Computed values

- AlIn₂Sb₃ in Fmmm, No. 69: DFT-PBEsol a-axis lattice constant 5.914 Å, unit-cell edge length b 5.917 Å, cell length c 17.89 Å, theoretical density 6.598 g/cm^3, ⟨d_NN⟩ 2.895 Å
- WIr5 in Amm2, +1.2% biaxial strain in the (100) plane: DFT-r2SCAN a-axis lattice constant 4.364 Å, unit-cell edge length b 2.791 Å, cell length c 14.52 Å, theoretical density 21.50 g/cm^3, ⟨d_NN⟩ 2.706 Å, shortest center-to-vertex distance in the W coordination polyhedron 2.708 Å
- ordered MgS₀.₂₅Se₀.₇₅ in Amm2, No. 38, +1.2% biaxial strain in the (001) plane: DFT-HSE06 a-axis lattice constant 4.201 Å, unit-cell edge length b 8.407 Å, cell length c 11.54 Å, theoretical density 2.984 g/cm^3, ⟨d_NN⟩ 2.520 Å, shortest center-to-vertex distance in the Se coordination polyhedron 2.556 Å
- Zn₃CdMg₃O₇ in R3m, No. 160: DFT-r2SCAN a-axis lattice constant 3.260 Å, cell length c 56.70 Å, theoretical density 4.710 g/cm^3, ⟨d_NN⟩ 1.979 Å
- K2NiF4-type ZrBa₂O₄, +1% uniaxial strain along [001]: DFT-HSE06 a-axis lattice constant 4.176 Å, cell length c 13.55 Å, theoretical density 6.039 g/cm^3, ⟨d_NN⟩ 2.260 Å, shortest center-to-vertex distance in the O coordination polyhedron 2.088 Å, longest O–X distance (X = first-shell neighbor) 2.120 Å [expt.: unstrained ZrBa2O4 (I4/mmm): a = 4.205, c = 13.587 Å (diffraction)]
- Ir₃Co₅Rh in Imm2, No. 44: DFT-PBEsol (remark: doubtful) a-axis lattice constant 3.588 Å, unit-cell edge length b 7.810 Å, cell length c 7.632 Å, theoretical density 15.13 g/cm^3, ⟨d_NN⟩ 2.508 Å
- niobium (Nb): DFT-r2SCAN a-axis lattice constant 3.305 Å, theoretical density 8.550 g/cm^3, ⟨d_NN⟩ 2.862 Å, shortest center-to-vertex distance in the Nb coordination polyhedron 2.862 Å, longest Nb–X distance (X = first-shell neighbor) 2.862 Å [expt.: a = 3.301 Å (bcc, 298 K), density 8.57 g/cm³ (bc cubic, 293 K)]
- NiFe₃ in Cmmm, No. 65: DFT-PBEsol a-axis lattice constant 2.853 Å, unit-cell edge length b 3.892 Å, cell length c 7.831 Å, theoretical density 8.640 g/cm^3, ⟨d_NN⟩ 2.409 Å